DFT results

β-Ge3N4 (P6_3/m, #176), -1% biaxial strain in the (0001) plane
functional: PBEsol
calculated smallest valence-to-conduction band gap at the same k-point: 1.892 eV

δ3-MoN
functional: PET-MAD-S 1.6 (machine-learned potential)
volume per atom: 10.1 A^3/atom
observed: volume 10.01 Å³/atom (diffraction)

layered perovskite MoSr2O4
functional: PBEsol
volume per atom: 13.8 A^3/atom

NbCrN2 (P4/mmm, #123), spins alternating (001) planes
functional: PBEsol
mass density: 7.446 g/cm^3
mean nearest-neighbour (NN) spacing: 2.107 angstrom

Sn2In2CuAg3 (Pm, #6)
functional: PBEsol
density of states N(E) averaged over approximately E_F ± 0.2 eV: 0.382 states/eV per atom

Sc2HfSiO7 (Cm)
functional: HSEsol
calculated energy gap: 6.44 eV

TiZrBa2O6 (P4/mmm, #123), +3.6% shear strain between [100] and [001]
functional: rigid-ion Morse (force field)
strain energy: 5.700 meV per atom
shear stress: 3.673 GPa

Hg2Cd4SeTe5 (P3m1, #156), +2.4% biaxial strain in the (0001) plane
functional: PBEsol
remark: doubtful: the gap is so narrow that the bands may be crossed or inverted
calculated energy gap: 0.08 eV